RuSi₁₋ₓGeₓ (x = 0.625) [P2₁3], random alloy | r2SCAN meta-GGA | mean atomic volume 13.8 Å^3/atom
YSe₃ [Cmcm] | r²SCAN+rVV10 | mean atomic volume 23.1 Å^3/atom
PdSe₁₋ₓSₓ (x = 0.25) [P4₂/m], random alloy | r2SCAN meta-GGA | mean atomic volume 19.4 Å^3/atom
CdCN2 [R-3m] | r2SCAN meta-GGA | mean atomic volume 13.2 Å^3/atom; vs expt.: volume 13.10 Å³/atom (diffraction)